Calculated properties

According to DFT-PBEsol, Ti4MoC4 (space group #87) has an incompressibility of 236 GPa.

At the DFT-r2SCAN level, Th3ScN (space group Pm-3m) shows an incompressibility of 85 GPa.

According to DFT-r2SCAN, Lu6WO12 (space group #148) has an incompressibility of 165 GPa.

At the DFT-PBEsol level, ErAl2Si2 (space group P-3m1) shows an incompressibility of 85 GPa.

According to DFT-r2SCAN, Y3AgN (space group #221) has an incompressibility of 88 GPa.

According to r2SCAN+U, double perovskite Sr2CdWO6 (space group #14) has an incompressibility of 136 GPa.

According to DFT-r2SCAN, LiNi3Ga4 (space group #229) has an incompressibility of 142 GPa.

At the r2SCAN+D4 level, ScTa2S6 (space group C2/m) shows an incompressibility of 37 GPa.

According to DFT-r2SCAN, LiPd2Bi (space group #225) has an incompressibility of 96 GPa.

According to r2SCAN+rVV10, Sc4Ge3 (space group #220) has an incompressibility of 89 GPa.

At the DFT-r2SCAN level, Ca2Fe7O11 (space group C2/m) shows an incompressibility of 179 GPa.

At the DFT-r2SCAN level, GdC2 (space group #139) shows an incompressibility of 113 GPa.

At the r2SCAN+rVV10 level, In32P31O (space group P-43m) shows an incompressibility of 70 GPa.

According to DFT-r2SCAN, ScNi4Au (space group #216) has an incompressibility of 167 GPa.

According to r2SCAN+D4, TbBiTe3 (space group #160) has an incompressibility of 27 GPa.

According to DFT-PBEsol, AgGa7Al8Sb16 (space group P1) has an incompressibility of 52 GPa.

According to DFT-r2SCAN, SrCuScS3 (space group Cmcm) has an incompressibility of 67 GPa.

At the r2SCAN+rVV10 level, Sc11Nb3O24 (space group #1) shows an incompressibility of 185 GPa.

At the r2SCAN+rVV10 level, DyVO4 (space group #141) shows an incompressibility of 151 GPa. Experiment gives it a bulk modulus of 140 GPa (from the elastic constants).

According to DFT-r2SCAN, PrCd3P3 (space group #194) has an incompressibility of 68 GPa.

At the DFT-r2SCAN level, La2TlIn (space group #123) shows an incompressibility of 52 GPa.

At the DFT-r2SCAN level, V4GaSnC2 (space group #59) shows an incompressibility of 179 GPa.

At the r2SCAN+rVV10 level, Tb3InS (space group #62) shows an incompressibility of 70 GPa.

According to r2SCAN+rVV10, ScRhIn (space group #189) has an incompressibility of 123 GPa.

At the DFT-r2SCAN level, ScHfGe4 (space group #38) shows an incompressibility of 101 GPa.

At the DFT-r2SCAN level, Pt2Au (space group P-3m1) shows an incompressibility of 229 GPa.

At the r2SCAN+rVV10 level, LiTiCoSi (space group F-43m) shows an incompressibility of 166 GPa.

According to DFT-r2SCAN, MgAuSb (space group F-43m) has an incompressibility of 79 GPa.

According to DFT-r2SCAN, NaPd6Sn4 (space group #187) has an incompressibility of 111 GPa.

According to DFT-r2SCAN, Zr2Si (space group #140) has an incompressibility of 132 GPa.

According to r2SCAN+rVV10, UC5O6N2H2 (space group #15) has an incompressibility of 28 GPa.

At the DFT-r2SCAN level, Gd2Cu2Tl (space group #127) shows an incompressibility of 73 GPa.